First-principles data

hexagonal MoN2 (molybdenum nitride) (P63/mmc), +2.4% [11-20] uniaxial strain by r2SCAN+rVV10 => theoretical smallest valence-to-conduction band gap at the same k-point 1.246 eV
PbBr2 (P3m1) by mBEEF => theoretical VBM–CBM gap 3.12 eV; vs lab value: PbBr2 (Pnma): optical gap = 3.97 eV (8 K, polarized reflectance)
tetragonal VCrBa2SO5 (I4mm), constrained to the Ba2CrNbSO5 lattice by PBEsol (remark: without LO-TO splitting) => highest-frequency Γ mode without LO–TO splitting 570 cm^-1
MgCd4Se5 (R3m) by LDA (remark: doubtful: it includes the strain energy of another functional's geometry) => formation energy from the elements -0.66 eV atom⁻¹
orthorhombic Sn3HgS4 (tin mercury sulfide) (Cmmm) by LDA => mean atomic volume 22.2 A^3/atom
Ta5Pt (Cmmm) by MACE-MPA-0 (machine-learned potential) => formation energy from the elements -0.19 eV atom⁻¹
tetragonal MgB2SiN4 (I-42m) by r2SCAN (remark: doubtful) => direction-averaged hole mass m_h (harmonic mean) 1.734 m_e
tetragonal intermetallic NbAgIn2 (P4/mmm) by r2SCAN => crystal density 9.234 g/cc, mean nearest-neighbour (NN) spacing 2.979 Å, length of lattice vector a 4.375 Å, unit cell dimension c 4.044 Å, mean bond length between the Ag site and its 12 nearest neighbours 3.017 Å